When a (210)-oriented surface of Ta3Ga2N (P4_132) is calculated with GGA-PBEsol, the work function Φ is 4.17 eV.
Experiment gives Ga (Cmce) a work function of 4.2 eV. We ran r2SCAN+rVV10 on a (001)-oriented surface of alpha-elemental gallium and found that its work function Φ is 4.19 eV.
When a (100)-oriented surface of Hf4C2O (C2/m) is calculated with r²SCAN, the work function Φ is 4.63 eV.
We ran r²SCAN on a (111)-oriented surface of ThPt2Zn4 (P4_2/mnm) and found that its work function Φ is 3.67 eV.
When a (010)-oriented surface of Ti2ZnN (Cmcm) is calculated with r²SCAN, the work function Φ is 4.69 eV.
When a (010)-oriented surface of Sc2W3Al2Si2 (Pnma) is calculated with r²SCAN, the work function Φ is 4.46 eV.
When a (150)-oriented surface of V3SiC (Cmcm) is calculated with r²SCAN, the work function Φ is 4.27 eV.
When a (100)-oriented surface of NiGeSb (Pbca) (non-spin-polarized) is calculated with r²SCAN, the work function Φ is 4.55 eV.
When a (221)-oriented surface of Cr3Au5 (Cmmm) is calculated with r2SCAN+rVV10, the work function Φ is 4.82 eV.
We ran r²SCAN on a (13-1)-oriented surface of TiGeSi (C2/c) and found that its work function Φ is 4.22 eV.
We ran r²SCAN on a (111)-oriented surface of FeCoGe4 (Cmmm) and found that its work function Φ is 4.30 eV.
We ran r²SCAN on a (20-21)-oriented surface of CaAl2Si2 (P-3m1) and found that its work function Φ is 3.35 eV.
When a (0001)-oriented surface of W7Mo (R-3m) is calculated with r²SCAN, the work function Φ is 4.12 eV.
When a (130)-oriented surface of Ba3Zn2Al (C2/c) is calculated with r²SCAN, the work function Φ is 2.01 eV.
When a (100)-oriented surface of Pd16B3 (C2/c) is calculated with RPBE, the work function Φ is 4.59 eV.
We ran r²SCAN on a (110)-oriented surface of GdIn (P4/mmm) and found that its work function Φ is 3.34 eV.
We ran r²SCAN on a (131)-oriented surface of RuGa2 (Fddd) and found that its work function Φ is 4.63 eV.
When a (100)-oriented surface of LaZnGa3 (I4mm) is calculated with r²SCAN, the work function Φ is 3.93 eV.
When a (013)-oriented surface of RhIr2 (Immm) is calculated with r²SCAN, the work function Φ is 5.41 eV.
We ran r²SCAN on a (001)-oriented surface of Sc2Mn3Co (Cmcm) and found that its work function Φ is 3.00 eV.
We ran r²SCAN on a (10-12)-oriented surface of Nb4AlC3 (P6_3/mmc) and found that its work function Φ is 3.53 eV.
When a (110)-oriented surface of Sc12Cu5In (Immm) is calculated with r²SCAN, the work function Φ is 3.57 eV.
We ran r²SCAN on a (112)-oriented surface of Ti2Si (I4/mcm) and found that its work function Φ is 3.67 eV.
We ran r²SCAN on the (211) surface of ZrPd3 (Pm-3m) and found that its work function Φ is 4.38 eV.